Calculated properties

Q: What does r2SCAN+rVV10 give for Al2Ga2MgZnO8 (Imm2)?
A: The calculated band-gap energy is 4.31 eV.

Task: estimate the PBE+D3(BJ) result for monoclinic Ga3P2As (Cm, No. 8).
Answer: calculated band-gap energy 1.27 eV

Q: What does PBE0@PBE give for NaCl-type sodium hydride?
A: The calculated band-gap energy is 5.56 eV.

Q: What does SCAN give for monoclinic HfTa2W3C6 (Pm, No. 6)?
A: The calculated band-gap energy is 0.00 eV.

Task: estimate the DFT (PBE) result for MgZnSn2O6 (R3).
Answer: calculated band-gap energy 1.82 eV

Task: estimate the PBE+D3(BJ) result for an ultrathin sheet of monoclinic NbMoS2Se2 (Pm, No. 6) (1L nanosheet).
Answer: calculated band-gap energy 0.00 eV

Task: estimate the DFT (PBEsol) result for the (11-20) surface plane of rhombohedral InBP2 (R3m, No. 160) (5.5 Å thick) (remark: doubtful: the gap is so narrow that the bands may be crossed or inverted).
Answer: calculated band-gap energy 0.09 eV

Q: What does DFT (PBE) give for monoclinic Ga2Al2NAs2P (Cm, No. 8)?
A: The calculated band-gap energy is 0.44 eV.

Q: What does HSE06@PBE give for rock-salt strontium selenide (Fm-3m, No. 225)?
A: The calculated band-gap energy is 3.08 eV.
When SrSe (Fm-3m) is measured, the band gap is 3.81 eV (NaCl type, single crystal, 2 K, indirect, X conduction band to Γ valence band).

Task: estimate the HSE06@PBE result for monoclinic MgZnCd8Se10 (Pm, No. 6).
Answer: calculated band-gap energy 1.42 eV

Task: estimate the hybrid DFT (HSE06) result for monoclinic Sn4SSe7 (C2, No. 5).
Answer: calculated band-gap energy 2.26 eV

Task: estimate the DFT-LDA result for monoclinic lithium vanadium oxyfluoride (Li2VO2F) (C2/m, No. 12).
Answer: calculated band-gap energy 0.00 eV

Task: estimate the rev-vdW-DF2 result for CdCl2-type cobalt(II) chloride (remark: doubtful: the gap is so narrow that the bands may be crossed or inverted).
Answer: calculated band-gap energy 0.11 eV
In the lab, CoCl2 (R-3m) shows an optical gap of 3.35 eV (single crystal, charge-transfer absorption edge).

Task: estimate the hybrid DFT (HSE06) result for zinc-blende SnC (F-43m).
Answer: calculated band-gap energy 1.67 eV

Q: What does DFT (PBEsol) give for WMo2ReS8 (Pm)?
A: The calculated band-gap energy is 0.00 eV.

Q: What does DFT (r2SCAN) give for triclinic TaMoAs4 (P1, No. 1)?
A: The calculated band-gap energy is 0.00 eV.

Q: What does GW (G0W0@PBE) give for monoclinic ZrTiS6 (Pm, No. 6)?
A: The calculated band-gap energy is 1.48 eV.

Task: estimate the DFT (PBEsol) result for the (11-20) surface of PbSnSeTe (R3m) (8.9 Å film).
Answer: calculated band-gap energy 0.82 eV

Q: What does HSE06@PBE give for the (11-20) surface plane of trigonal InGaN2 (P3m1, No. 156) (6.7 Å thick)?
A: The calculated band-gap energy is 1.79 eV.
In the lab, In0.5Ga0.5N (alloy, wurtzite, P63mc) shows a band gap of 1.75 eV (film, 295 K, optical absorption).

Task: estimate the DFT (PBEsol) result for orthorhombic NiIn4 (Ccce, No. 68).
Answer: calculated band-gap energy 0.00 eV

Task: estimate the DFT (PBEsol) result for trigonal SrAlSnH (P3m1, No. 156).
Answer: calculated band-gap energy 0.62 eV

Q: What does DFT (PBEsol) give for monoclinic In6P4SbAs (Cm, No. 8) (remark: doubtful: the gap is so narrow that the bands may be crossed or inverted)?
A: The calculated band-gap energy is 0.02 eV.

Q: What does DFT-LDA give for monoclinic Na3BSeS2 (C2/c, No. 15)?
A: The calculated band-gap energy is 2.14 eV.

Q: What does HSEsol give for rhombohedral Al5Ga3B2As10 (R3m, No. 160)?
A: The calculated band-gap energy is 0.70 eV.